According to HISS+SOC, MoPtGa (#65) (uniaxial [100] strain of -1%) has a density of states N(E) averaged over approximately EF ± 0.2 eV of 0.359 states/eV per atom.

At the HSE06 level, AgNbO3 (C2/m) shows a computed direct gap Eg,dir of 3.076 eV. Measurements on AgNbO3 (Pbcm) find a band gap of 2.8 eV (polycrystal, UV-vis absorption).

According to LDA, sulfur (#221) has a density of states N(E) averaged over approximately EF ± 0.2 eV of 0.441 states/eV per atom.

At the PBEsol level, Pt2In (#194) (at 15 GPa) shows a density of states N(E) averaged over approximately EF ± 0.2 eV of 0.293 states/eV per atom.

According to AM05, BaOsSbO6 (P312) (remark: doubtful: it includes the strain energy of another functional's geometry) has a formation energy of -1.61 eV per atom.

According to HSE06+D3, germane (#217) (remark: doubtful) has a direction-averaged hole mass mh (harmonic mean) of 1.355 m₀.

According to SOGGA, AlB6As7 (#146) has a G_VRH of 101.3 GPa, a polycrystalline Young's modulus (Hill) of 240.6 GPa, a C11 of 272.8 GPa, a C12 of 58.96 GPa and a C13 of 49.83 GPa.

According to MACE-MPA-0 (machine-learned potential), CaMgO4 (#148) (ordered P-1 structure with 50% unlike-atom pairs) has a formation energy of -1.93 eV per atom.

At the PBEsol level, Ti3Au2In (#123) shows a cell parameter a of 2.930 Å, a unit cell dimension c of 11.91 Å, a density of 10.60 g/cm3, an average nearest-neighbor distance of 2.831 Å, a shortest In nearest-neighbour distance of 2.930 Å and a maximum first-shell bond length around indium of 2.975 Å.

According to HISS, manganese aluminum (#221) (tetrahedral spin order) has a highest spin magnetic moment among all atomic sites of 3.581 μB. Measurements on MnAl (τ, P4/mmm) find an ordered moment of 1.94 μB (for Mn).

According to rSCAN, PbNbNO2 (#123) (remark: doubtful: the gap is so narrow that the bands may be inverted) has an electron effective mass of 0.48 m₀.

At the RPA@r2SCAN level, MgGa2GeN4 (Amm2) shows a relative energy E_rel (reference: I-42m ordering) of 114.0 meV/atom.

At the vdW-DF2 level, InSiTe3 (#162) (biaxially strained by +1% in the (0001) plane) shows a computed band gap of 0.00 eV.

At the SevenNet-0 (machine-learned potential) level, TiWInC (#186) shows a lowest q = 0 optical phonon frequency ν_opt (minus sign if imaginary) of 40.75 cm-1.

According to HSE06+D3(BJ), C17H22O5S (P1) (at 3 GPa) has a volume per atom of 7.7 Å³ per atom. In the lab, C17H22O5S (P1) at ambient pressure shows a volume of 9.11 Å³/atom (100 K, diffraction).

At the PBEsol level, La2CoRu2Ni (C2/m) shows a formation energy of -0.17 eV per atom.

At the LDA level, VGe2 (I4/mmm) shows a volume per atom of 14.0 Å³ per atom.

According to PET-OMat-S (machine-learned potential), GaAlSbAs (#25) has a volume per atom of 26.8 Å³ per atom.

At the SevenNet-l3i5 (machine-learned potential) level, FeCoNi (#38) (remark: without LO-TO splitting) shows a maximum zone-center phonon frequency (no LO-TO splitting) of 249 cm-1.

At the AM05 level, Ca2Ni2O5 (#123) (biaxially strained by +3.6% in the (110) plane) shows a computed band gap of 0.00 eV.

At the PBEsol level, Zr4MoN4 (I4/m) (+1.5% biaxial strain in the (001) plane) shows a density of states N(E) averaged over approximately EF ± 0.2 eV of 0.271 states/eV per atom, a strain energy per atom of 10.13 meV/atom and an average in-plane stress (σxx + σyy)/2 (tensile > 0) of 8.464 GPa.

At the LDA level, SnTiF6 (#225) shows a C44 of 1.33 GPa and a νH of 0.392.

According to GAM, Hf2ZrSiO8 (#111) has a formation energy of -2.84 eV per atom.

At the HSE06+BSE level, AlHf2NbO8 (#119) shows an optical reflectance for 589 nm light of 13.69 % and a n(589 nm) of 2.175.

According to rev-vdW-DF2, Ge2Ga2S5 (#164) (biaxially strained by -1.2% in the (0001) plane) has a volume per atom of 19.0 Å³ per atom.

According to r2SCAN, TaPt6Sn (#123) (under biaxial strain of -4.5% in the (001) plane, other dimensions fixed) has a density of states N(E) averaged over approximately EF ± 0.2 eV of 0.513 states/eV per atom, a strain energy per atom of 128.1 meV/atom and an average in-plane stress (σxx + σyy)/2 (tensile > 0) of -32.16 GPa.

At the HSE12s level, Mn3Ga (Pmm2) shows a density of states N(E) averaged over approximately EF ± 0.2 eV of 0.527 states/eV per atom, a spin polarization ratio near the Fermi energy of -56.27 %, a highest spin magnetic moment among all atomic sites of 4.533 μB and an energy per atom referenced to the P63/mmc structure of 111.1 meV/atom. Measurements on Mn3Ga (D0_22, I4/mmm) find an ordered moment of 3.29 μB (for Mn, 2b site, total magnitude, tilted 21 deg from c-axis, neutron diffraction).

At the r2SCAN+SOC level, In3Se (Imm2) shows a volume per atom of 27.4 Å³ per atom.

According to PBEsol, MnPt2Sb (#139) (lattice fixed to that of MnRh2Sb) has a magnetization M of 0.99 μB/atom.

At the PBEsol level, KHgNO3Cl2 (#194) shows an electron effective mass of 1.12 m₀.

According to r2SCAN, CoNi4Cu3 (#65) has a magnetization M of 0.53 μB/atom.

According to HSE06, ZrIr6Al (#123) (+2% strain along [001], no Poisson relaxation) has a density of states N(E) averaged over approximately EF ± 0.2 eV of 0.577 states/eV per atom, a strain energy per atom of 7.420 meV/atom and a uniaxial tensile stress (negative in compression) of 8.133 GPa.